DFT-HSE06 predicts that cubic Ba₂HfTiO₆ (space group #225) has an enthalpy of formation of -3.34 eV per atom.

DFT-r2SCAN gives monoclinic NaVO₃ (space group #9) an enthalpy of formation of -2.46 eV per atom. Experimentally, NaVO3 (C2/c) has a formation enthalpy of -1148 kJ/mol, or -2.379 eV/atom (298 K, Barin's thermochemical tables).

r2SCAN+rVV10 predicts that monoclinic PtHfS₄ (space group #10) has an enthalpy of formation of -1.03 eV per atom.

DFT-r2SCAN gives monoclinic BeTi₄O₉ (space group #15) an enthalpy of formation of -3.23 eV per atom.

DFT-r2SCAN predicts that tetragonal Cu₂BeBS₄ (space group #121) has an enthalpy of formation of -0.58 eV per atom.

DFT-r2SCAN predicts that TlPdTe (space group Pnma) has an enthalpy of formation of -0.29 eV per atom.

DFT-HSE06 gives monoclinic Lu₄Ga₂O₉ (space group #14) an enthalpy of formation of -3.09 eV per atom.

DFT-HSE06 gives rhombohedral La₆MoO₁₂ (space group #148) an enthalpy of formation of -3.26 eV per atom.

r2SCAN+rVV10 gives cubic Cs₃TlI₄ (space group #229) an enthalpy of formation of -1.51 eV per atom.

DFT-r2SCAN predicts that trigonal ScW₂N₄ (space group #164) (spin-restricted) has an enthalpy of formation of -0.75 eV per atom.

DFT-HSE06 gives GaSiCN (space group P3m1) an enthalpy of formation of -0.45 eV per atom.

DFT-r2SCAN gives monoclinic FeCoP₂ (space group #11) an enthalpy of formation of -0.47 eV per atom.

r2SCANh gives orthorhombic GaSiAs (space group #19) an enthalpy of formation of 0.00 eV per atom.

DFT-r2SCAN predicts that Heusler CuAuZn₂ has an enthalpy of formation of -0.16 eV per atom.

DFT-r2SCAN predicts that tetragonal SiSe₂ (space group #122) has an enthalpy of formation of -0.51 eV per atom. Measurements on SiSe2 (Ibam) find a formation enthalpy of -180 kJ/mol (298 K, thermochemical tables).

r2SCAN+U gives monoclinic CaLaTiMoO₆ (space group #4) an enthalpy of formation of -3.21 eV per atom.

r2SCAN+rVV10 gives hexagonal VWReS₆ (space group #176) an enthalpy of formation of -0.92 eV per atom.

r2SCAN+U predicts that tetragonal CuBe₂CoO₄ (space group #82) has an enthalpy of formation of -1.94 eV per atom.

DFT-r2SCAN predicts that orthorhombic WSi₂ (space group #66) has an enthalpy of formation of -0.29 eV per atom. Experimentally, WSi2 (MoSi2-type, C11b, I4/mmm) has a formation enthalpy of -92 kJ/mol (298 K).

DFT-HSE06 gives orthorhombic GeNb₂O₆ (space group #60) an enthalpy of formation of -2.32 eV per atom.

DFT-r2SCAN gives tetragonal AgAuGaAlTe₄ (space group #82) an enthalpy of formation of -0.32 eV per atom.

DFT-r2SCAN gives cubic Ru₃RhSi₄ (space group #229) an enthalpy of formation of -0.59 eV per atom.

r2SCAN+D4 gives trigonal Si₆As₈Se₃ (space group #157) an enthalpy of formation of -0.17 eV per atom.

DFT-r2SCAN gives hexagonal CaO (space group #194) an enthalpy of formation of -3.12 eV per atom. When CaO (cubic, Fm-3m) is measured, the formation enthalpy is -634.9 kJ/mol (298 K).